Within GGA-PBEsol, La₂NiPtSn (Pm) is found to have a mean atomic volume of 23.2 A^3/atom.

Within GGA-PBEsol, W₄Mn (I4/m) is found to have a mean atomic volume of 14.8 A^3/atom.

Al₂B₄As₃PSb₂ (Cm) was studied in HSE, where its mean atomic volume equals 17.7 A^3/atom.

Within MACE-MPA-0 (machine-learned potential), CuAuAg3 (C2/c) is found to have a mean atomic volume of 16.9 A^3/atom.

Sr₄RuO₆ (R-3c) was studied in r²SCAN, where its mean atomic volume equals 14.9 A^3/atom.

Within HSE, Li₂SiS₃ (Cc) is found to have a mean atomic volume of 19.4 A^3/atom.

Within PET-OMat-S (machine-learned potential), CaAg2GeS4 (I222) is found to have a mean atomic volume of 22.8 A^3/atom.

Within rev-vdW-DF2, 1T-PtSe2 (P-3m1) is found to have a mean atomic volume of 20.6 A^3/atom. Measurements on it find a volume of 20.18 Å³/atom (diffraction).

Within r²SCAN, Sc₃Au₂AlZn₃ (Cm) is found to have a mean atomic volume of 17.7 A^3/atom.

Zr3GaC (Cmcm) was studied in r2SCAN+D3(BJ)-ATM, where its mean atomic volume equals 17.7 A^3/atom.

Pt₂Ni₃GeSi₃ (Amm2) was studied in GGA-PBEsol, where its mean atomic volume equals 12.9 A^3/atom.

Within r²SCAN, CoAg2Al2 (I4mm) is found to have a mean atomic volume of 14.8 A^3/atom.

ordered TaCo₆Al₀.₅Ga₀.₅ (I4/mmm) was studied in GGA-PBEsol, where its mean atomic volume equals 11.3 A^3/atom.

Within MACE-MPA-0 (machine-learned potential), Sc₈AsPS₄ (Amm2) is found to have a mean atomic volume of 19.0 A^3/atom.

Within SevenNet-0 (machine-learned potential), Ti₃Co₂Cu (P-3m1) is found to have a mean atomic volume of 13.5 A^3/atom.

cubic perovskite BaZrO₃ was studied in GGA-PBEsol, where its mean atomic volume equals 14.7 A^3/atom. In the lab, BaZrO3 (Pm-3m) shows a volume of 14.73 Å³/atom (diffraction).

ordered Mg₀.₇₅Cd₀.₂₅IrRhAl (P-43m) was studied in GGA-PBEsol, where its mean atomic volume equals 14.0 A^3/atom.

Pt₄CuAgGa₂ (Cmmm) was studied in r²SCAN, where its mean atomic volume equals 14.7 A^3/atom.

Sr₂Mg₂ZnCu₃Si₄ (Cm) was studied in HSE, where its mean atomic volume equals 18.9 A^3/atom.

Within B3LYP, CdBeHg₂Te₄ (I-42m) is found to have a mean atomic volume of 33.4 A^3/atom.

Within WC, AgAu₄Sn (C2/m) is found to have a mean atomic volume of 18.3 A^3/atom.

ordered ZrMo₀.₅W₀.₅Si (C2/m) was studied in PET-MAD-S 1.6 (machine-learned potential), where its mean atomic volume equals 17.1 A^3/atom.

Within GGA-PBEsol, Ni₂B (Pnma) is found to have a mean atomic volume of 8.6 A^3/atom. In the lab, Ni2B (I4/mcm) shows a volume of 8.82 Å³/atom (diffraction).

Tl₂LiAgIBrCl₂ (Pmm2) was studied in r²SCAN, where its mean atomic volume equals 29.9 A^3/atom.

CaMnF₆ (Fm-3m) was studied in r²SCAN, where its mean atomic volume equals 16.6 A^3/atom.

NiCu₃Ag₃Zn (Amm2) was studied in r²SCAN, where its mean atomic volume equals 13.8 A^3/atom.

HfFeB₄ (Cmmm) was studied in r²SCAN, where its mean atomic volume equals 8.6 A^3/atom.

Y2Sn3Si (C2221) was studied in HSE, where its mean atomic volume equals 26.1 A^3/atom.

Pt₂AuCu₂Pd₃ (C2/m) was studied in PET-OMAD-S (machine-learned potential), where its mean atomic volume equals 14.3 A^3/atom.

Nd₂Ni₂Al (Immm) was studied in GGA-PBEsol, where its mean atomic volume equals 18.7 A^3/atom.

Within r²SCAN, CaBiSbO₆ (P312) is found to have a mean atomic volume of 14.1 A^3/atom.

Within PET-OMat-S (machine-learned potential), LiNbO3-type TiNiO₃ (remark: not the ground state) is found to have a mean atomic volume of 10.4 A^3/atom. As measured, TiNiO3 (R-3) has a volume of 10.11 Å³/atom (diffraction).